Computed values

| formula | symmetry | system | theory | result | experimental value |
|---|---|---|---|---|---|
| ZrHfN | Cmmm, orthorhombic | - | MACE-MPA-0 (machine-learned potential) | lowest optical-branch frequency at the BZ center (negative for an imaginary mode) 27.53 1/cm | - |
| SrSnO3 | Imma | - | DFT (PBE) | lowest optical-branch frequency at the BZ center (negative for an imaginary mode) 76.33 1/cm; ⟨ε∞⟩ 4.530; n∞ (orientational average) 2.128 | - |
| CdCa3O4 | P4/mmm, tetragonal | - | DFT (PBEsol) | lowest optical-branch frequency at the BZ center (negative for an imaginary mode) 98.78 1/cm | - |
| InBSb2 | P-4m2, tetragonal | ε_biax = +2% in the (001) plane, all other strains zero | DFT (PBE) | lowest optical-branch frequency at the BZ center (negative for an imaginary mode) 49.70 1/cm | - |
| ordered Na0.5Li0.5C | Imm2, orthorhombic | +3% (010) biaxial strain | PW91 | lowest optical-branch frequency at the BZ center (negative for an imaginary mode) 175.7 1/cm | - |
| BiTl2SbTe4 | C2/m, monoclinic | - | PET-OMat-S (machine-learned potential) | lowest optical-branch frequency at the BZ center (negative for an imaginary mode) 29.36 1/cm | - |
| HfTa3C4 | Pm-3m | +2% biaxial strain in the (111) plane | SevenNet-0 (machine-learned potential) | lowest optical-branch frequency at the BZ center (negative for an imaginary mode) 37.10 1/cm | - |
| ordered Al0.5Ga0.5N | R-3m, rhombohedral | - | DFT (r2SCAN) | lowest optical-branch frequency at the BZ center (negative for an imaginary mode) 201.8 1/cm; ⟨ε∞⟩ 5.771; n∞ (orientational average) 2.402; birefringence (ne − no) 0.008 | Al0.5Ga0.5N (alloy, P63mc): electronic permittivity = 4.4 (film, in the basal plane, infrared ellipsometry) |
| Fe4TaSc | P63mc, hexagonal | - | PET-OMat-S (machine-learned potential) | lowest optical-branch frequency at the BZ center (negative for an imaginary mode) 78.65 1/cm | - |
| TaInS2Se2 | Pm, monoclinic | +0.5% (100) biaxial strain | PET-MAD-S 1.6+D3(BJ) (machine-learned potential) | lowest optical-branch frequency at the BZ center (negative for an imaginary mode) -58.65 1/cm | - |
| InAuCs2Br6 | I4/mmm, tetragonal | - | DFT (PBE) | lowest optical-branch frequency at the BZ center (negative for an imaginary mode) -30.14 1/cm; ⟨ε∞⟩ 4.522; n∞ (orientational average) 2.127 | - |
| Na3As-type Na3Sb | - | uniaxial strain ε = +2% along [1-100] | vdW-DF-cx | lowest optical-branch frequency at the BZ center (negative for an imaginary mode) 43.07 1/cm | - |
| InSe | - | sheet, +3% biaxial strain in its plane | PET-OMat-S (machine-learned potential) | lowest optical-branch frequency at the BZ center (negative for an imaginary mode) 61.67 1/cm | - |
| Hg6S3Se2Te | Cm, monoclinic | - | PET-OMAD-S (machine-learned potential) | lowest optical-branch frequency at the BZ center (negative for an imaginary mode) 12.33 1/cm | - |
| ordered AlTe0.25S0.25Se0.5 | - | 2D sheet | MACE-MPA-0 (machine-learned potential) | lowest optical-branch frequency at the BZ center (negative for an imaginary mode) 57.20 1/cm | - |
| ordered Mg0.5Zn0.5O | P3m1, trigonal | pressurized to 8 GPa | DFT (PBEsol) | lowest optical-branch frequency at the BZ center (negative for an imaginary mode) 129.3 1/cm; ⟨ε∞⟩ 3.727 | - |